GaAl2N3 (space group Cm), +0.75% biaxial strain in the (010) plane
functional: PET-OMAD-S (machine-learned potential)
V/N: 10.9 Å³ per atom

Ba2S3 (space group I41md, No. 109), +4.5% axial strain along [001] at fixed cross-section
functional: GGA-PBEsol
electron band mass: 0.63 m0

AlGa3P4 (space group P-43m, No. 215), ε_biax = +2.4% in the (001) plane, all other strains zero
functional: GGA-PBE
hole effective mass (harmonic mean over directions): 0.207 m0
E_strained − E_unstrained: 13.08 meV/atom
mean in-plane stress σ_∥ (positive = tensile): 3.955 GPa

carbon (space group Fd-3m, No. 227)
functional: r²SCAN
calculated min. direct gap: 5.845 eV
lab value: smallest direct gap 7.4 eV (diamond, single crystal, 300 K, type IIa, optical)

ZrMoN2 (space group P-6m2, No. 187)
functional: r²SCAN
average DOS within approximately ±0.2 eV of the Fermi level: 0.407 states/eV per atom

In2Ga4AlN7 (space group Imm2)
functional: GGA-PBE
remark: doubtful: it includes the strain energy of another functional's geometry
formation energy per atom: -0.37 eV per atom

Ag2CoGaF7 (space group Imma, No. 74)
functional: PBE+U
lattice parameter along the a axis: 7.408 angstrom
unit cell dimension b: 10.46 angstrom
unit-cell edge length c: 7.906 angstrom
lab value: a = 7.313, b = 10.35, c = 7.678 Å (powder, on the paper's own axes)

Ir2Se3Te (space group P3m1, No. 156)
functional: GGA-PBE
remark: doubtful: it includes the strain energy of another functional's geometry
formation energy per atom: 0.14 eV per atom

tetragonal PbTiO3 (space group P4mm), +3% uniaxial strain along [100], other dimensions held
functional: PET-OMAD-S (machine-learned potential)
frequency of the lowest Γ-point optical mode (negative values denote imaginary frequencies): 70.23 1/cm

SnGe5N8 (space group R-3m, No. 166)
functional: PET-OMat-S+D3(BJ) (machine-learned potential)
single-crystal elastic constant C44: 137.3 GPa

Ag2Hg (space group P-6m2)
functional: GGA-PBE
D_calc: 11.64 g/cm³
average nearest-neighbor distance: 2.839 angstrom
lattice parameter along the a axis: 4.835 angstrom
unit-cell edge length c: 2.933 angstrom
d_min(Hg–any atom): 2.792 angstrom

AgCu (space group P3m1), -1.5% biaxial strain in the (11-20) plane
functional: LDA
remark: doubtful
E_strained − E_unstrained: 3.211 meV/atom

ZnCuRh4O8 (space group F-43m, No. 216), (111) plane strained biaxially by -1.2%
functional: GGA-PBE
remark: doubtful
mean in-plane stress σ_∥ (positive = tensile): -2.660 GPa

Co2NiSi6 (space group I4/mmm, No. 139)
functional: GFN1-xTB (tight binding)
remark: without LO-TO splitting
highest optical phonon frequency at Γ: 374 1/cm

WRe2 (space group Fmmm, No. 69)
functional: GGA-PBE
average DOS within approximately ±0.2 eV of the Fermi level: 0.920 states/eV per atom

Tl2Sn2H5Br (space group P4/mmm, No. 123), 1 GPa
functional: r²SCAN
lattice parameter along the a axis: 4.387 angstrom
unit-cell edge length c: 10.23 angstrom
D_calc: 6.166 g/cm³
average nearest-neighbor distance: 2.372 angstrom
mean distance between the Tl site and its first-shell neighbors: 2.980 angstrom

Cu2TiSnO6 (space group R3, No. 146)
functional: GGA-PBEsol
largest single-site spin moment (m_max): 0.631 μ_B

BiScSTe2, 2D form
functional: r²SCAN
lattice parameter along the a axis: 4.117 angstrom
average nearest-neighbor distance: 2.898 angstrom
vertical height h between the lowest and highest atoms: 6.810 angstrom
shortest center-to-vertex distance in the S coordination polyhedron: 2.824 angstrom
longest S–neighbour distance in the first coordination sphere: 3.039 angstrom

LiAlS2 (space group P3m1)
functional: LDA
G_Hill: 18.96 GPa
Young's modulus (Voigt–Reuss–Hill average): 50.33 GPa
single-crystal elastic constant C11: 90.26 GPa
single-crystal elastic constant C12: 43.92 GPa
single-crystal elastic constant C13: 27.66 GPa

calcium metagermanate (space group Pnma, No. 62), in the unit cell of CaHfO3
functional: GGA-PBE
calculated electronic band gap: 1.22 eV

LaAlSc2O6 (space group P3m1)
functional: SevenNet-l3i5 (machine-learned potential)
V/N: 11.9 Å³ per atom

SnMoSe4 (space group P3m1, No. 156)
functional: GGA-PBEsol
remark: doubtful
average DOS within approximately ±0.2 eV of the Fermi level: 0.297 states/eV per atom

InS, sheet, +0.75% uniaxial strain in its plane, at right angles to a shortest lattice vector
functional: GGA-PBEsol
calculated electronic band gap: 1.89 eV

GaB3N3P (space group Pmm2, No. 25)
functional: rev-vdW-DF2
longest P–neighbour distance in the first coordination sphere: 1.880 angstrom

4H-carborundum (space group P63mc, No. 186)
functional: LDA (VWN)
calculated electronic band gap: 2.18 eV
lab value: band gap 3.26 eV (4H, below 5 K)

HgIn (space group R-3m), +2.4% biaxial strain in the (0001) plane, other dimensions held
functional: PET-OMAD-S (machine-learned potential)
E_strained − E_unstrained: 6.414 meV/atom
mean in-plane stress σ_∥ (positive = tensile): 1.627 GPa

Ba2SrTi3O9 (space group Pm, No. 6), (001) plane strained biaxially by +2.4%
functional: MACE-MPA-0+D3(BJ) (machine-learned potential)
V/N: 13.0 Å³ per atom

TiAl (space group Cmmm), on the lattice of MoAl
functional: r²SCAN
average DOS within approximately ±0.2 eV of the Fermi level: 0.968 states/eV per atom

NbCu (space group P4/nmm, No. 129)
functional: GGA-PBE
formation energy per atom: 0.14 eV per atom

In2AlGaO6 (space group R3, No. 146)
functional: GGA-PBE
remark: without LO-TO splitting
highest optical phonon frequency at Γ: 629 1/cm

ScGa4AlN6 (space group P3m1)
functional: PET-OMAD-S (machine-learned potential)
G_Hill: 79.25 GPa
Young's modulus (Voigt–Reuss–Hill average): 206.3 GPa
single-crystal elastic constant C11: 302.5 GPa
single-crystal elastic constant C12: 118.8 GPa
single-crystal elastic constant C13: 97.96 GPa
single-crystal elastic constant C33: 325.1 GPa

HfZr3Se8 (space group P-4m2)
functional: MACE-MPA-0 (machine-learned potential)
frequency of the lowest Γ-point optical mode (negative values denote imaginary frequencies): -36.07 1/cm